Simulation summary

rhombohedral BAlAsSb (space group R3m)
functional: DFT (PBE)
remark: without LO-TO splitting
top zone-centre optical mode: 586 cm-1

fluorite CdF2 (space group Fm-3m)
functional: DFT (PBE)
calculated bandgap: 2.86 eV
experiment: band gap = 7.8 eV (an indirect gap, at an unstated temperature)

cubic HfV (space group Pm-3m)
functional: MACE-MPA-0 (machine-learned potential)
remark: not the ground state
E_form: 0.18 eV/atom

trigonal WMo2N3 (space group P-3m1), +1% uniaxial strain parallel to [0001]
functional: DFT (r2SCAN)
cell parameter a: 2.840 Å
unit-cell parameter c: 17.33 Å
mass per unit volume: 11.46 g/cc
mean NN distance: 2.177 Å
shortest W nearest-neighbour distance: 2.173 Å
maximum first-shell W–neighbour separation r_max: 2.180 Å

rhombohedral CO2 (space group R32)
functional: HSE06@PBE
calculated Eg^dir: 8.447 eV

SnBi2Te4, atomically thin sheet
functional: DFT (LDA)
E_form: -0.18 eV/atom

Pt2TiCu9 (space group P4/mmm), on the lattice of Pt2NiCu9
functional: DFT (LDA)
density of states N(E) averaged over approximately EF ± 0.4 eV: 0.601 states/eV per atom

trigonal ScInGa2O6 (space group P3m1)
functional: SevenNet-0 (machine-learned potential)
bulk modulus K: 165 GPa

trigonal La5ScO9 (space group P3m1)
functional: DFT (PBEsol)
calculated Eg^dir: 3.252 eV

monoclinic In2GaAlO6 (space group Cm)
functional: DFT (LDA)
average volume per atom: 11.3 Å³ per atom

trigonal NbSiC2 (space group P3m1), (11-20) biaxial strain, ε∥ = +2.4%, ε⊥ = 0
functional: PET-OMat-S (machine-learned potential)
ΔE vs. the undeformed cell: 19.95 meV atom⁻¹
average of the two in-plane principal stresses (tension taken as positive): 10.19 GPa

monoclinic Mo6C5 (space group C2/m), uniaxial strain ∥ [100]: +3%, transverse dimensions constant
functional: DFT (PBEsol)
mean NN distance: 2.062 Å
shortest C nearest-neighbour distance: 1.988 Å
maximum first-shell C–neighbour separation r_max: 2.237 Å

monoclinic PdPtSe2 (space group C2/m)
functional: PBE+D3(BJ)
E_form: -0.22 eV/atom

tetragonal Sr2ZrSnO6 (space group I4/m), ε_biax = +0.75% in the (001) plane
functional: DFT (PBEsol)
ΔE vs. the undeformed cell: 1.201 meV atom⁻¹
average of the two in-plane principal stresses (tension taken as positive): 2.094 GPa

tetragonal Pb2HfTiO6 (space group P4mm)
functional: DFT (PBE)
E_form: -2.40 eV/atom

RbO (space group Immm)
functional: optB86b-vdW
calculated bandgap: 1.68 eV